DFT results

formula & space group & system & method & remark & result & experiment \\
\hline
Os3Ga & P63/mmc & - & GGA-PBE & - & formation energy from the elements 0.37 eV/atom & - \\
BiSbTe3 & - & free-standing 2D crystal & HSE06@PBE & - & ionization potential (IP) 5.31 eV & - \\
Rb4MoS4 & P-43m & - & MS2 & - & total magnetic moment per atom 0.22 μB per atom & - \\
sodium ferrite (NaFeO2) & No. 12 & - & GGA-PBEsol & - & unit cell dimension a 5.328 Å; lattice parameter c 5.589 Å; volumetric mass density 4.427 g/cm3; conventional-cell β 108.9 degrees & NaFeO2 (phase not stated): density = 4.05 g/cm³ \\
zirconium orthosilicate (ZrSiO4) & No. 141 & - & GGA-PBEsol & - & formation energy from the elements -3.25 eV/atom & formation enthalpy = -2033.4 kJ/mol, or -3.5125 eV/atom (zircon) \\
ZnYLiP2 & No. 47 & - & PET-OMAD-S (machine-learned potential) & - & formation energy from the elements -0.78 eV/atom & - \\
B1 sodium bromide & - & - & optB88-vdW & - & C44 9.91 GPa; Poisson's ratio (Hill) 0.258; longitudinal sound speed in the polycrystalline material 3.534 km/s; shear sound speed (polycrystalline) 2.019 km/s; Debye temperature from elastic constants 223.5 K & C44 = 9.98 GPa (cubic, single crystal, 300 K), Poisson's ratio = 0.27 (single crystal, 300 K, isotropic average of handbook single-crystal elastic constants), longitudinal speed of sound = 3.355 km/s (rock salt, 295 K, Hill average of single-crystal elastic constants, ultrasonic pulse), transverse speed of sound = 1.928 km/s (rock salt, 298 K, Hill average of single-crystal elastic constants, ultrasonic pulse), Debye temperature = 225 K (from elastic constants at 4.2 K) \\
calcium fluoride (CaF2) & No. 225 & (001) plane strained biaxially by +2% & PET-OMat-S+D3(BJ) (machine-learned potential) & - & volume 14.1 Å³/atom & unstrained CaF2 (Fm-3m): volume = 13.58 Å³/atom (diffraction) \\
Ga2Ag2SeS3 & No. 1 & (001) plane strained biaxially by +2.4% & GGA-PBEsol & - & longest Ga–X distance (X = first-shell neighbor) 2.628 Å; lattice strain Δd/d_0 of the (001) planes -1.860 % & - \\
ZrN & P63/mmc & started as wurtzite & GGA-PBEsol & - & volume 13.9 Å³/atom & ZrN (Fm-3m): volume = 11.99 Å³/atom (diffraction) \\
PbSn2SeTe2 & No. 156 & - & GGA-PBEsol & doubtful: the gap is so narrow that the bands may be crossed or inverted & calculated min. direct gap 0.080 eV & - \\
tantalum monocarbide (TaC) & No. 186 & constrained to the TaN lattice & GGA-PBEsol & - & DOS within ~0.2 eV of E_F 0.755 states/eV per atom; Fermi-surface average of v_F 3.862 10⁵ m/s & - \\
Hg2STe & P63mc & - & Stillinger-Weber (force field) & - & volume 29.0 Å³/atom & - \\
Cd6Sb3As & No. 166 & - & r²SCAN & - & volume 29.6 Å³/atom & - \\
NiRu3GeSi3 & No. 6 & - & GGA-PBEsol & - & volumetric mass density 8.112 g/cm3; mean nearest-neighbor separation 2.384 Å; unit cell dimension a 5.672 Å; cell length b 2.977 Å; lattice parameter c 6.290 Å; conventional-cell β 90.63 degrees & - \\
FeAl & Pm-3m & - & PET-OMat-S (machine-learned potential) & - & Voigt–Reuss–Hill shear modulus 78.03 GPa; modulus of elasticity (Hill average) 202.4 GPa; C11 213.7 GPa; C12 142.5 GPa; C44 131.0 GPa & Young's modulus = 261 GPa (B2) \\
Al3Ta3N8 & Pm & -0.75% biaxial strain in the (001) plane & HSE06@PBE & - & calculated band-gap energy 3.19 eV & - \\
niobium subcarbide (Nb2C) & No. 164 & (0001) plane strained biaxially by +0.8% & GGA-PBEsol & - & lowest zone-centre optic mode frequency (negative when imaginary) 154.8 cm^-1 & - \\
diamond cubic tin & - & - & r²SCAN & without LO-TO splitting & top zone-centre optical mode 190 cm^-1 & Sn (alpha-Sn, diamond structure, Fd-3m): highest zone-centre phonon = 197 cm⁻¹ (film, Raman spectroscopy) \\
KFeSe2 & C2/c & - & GGA-PBEsol & - & largest on-site spin moment 2.693 μB & ordered moment = 3 μB (for Fe, moment perpendicular to chain) \\
PdNi3Si4 & Pm & +3.6% uniaxial strain along [001] & TPSS & - & DOS within ~0.2 eV of E_F 0.325 states/eV per atom & - \\
Sb2CO5 & No. 44 & - & PBE+D3(BJ) & - & orientationally averaged effective hole mass (harmonic average) 1.506 mₑ & - \\
FeHfSr2O6 & No. 225 & (001) plane strained biaxially by -1.6% & r²SCAN & doubtful & total magnetic moment per atom 0.20 μB per atom & - \\
trigonal cesium antimony bromide & - & uniaxially strained by +2% along [1-100] & WC & - & volume 36.8 Å³/atom & unstrained Cs3Sb2Br9 (P-3m1): volume = 37.80 Å³/atom (diffraction) \\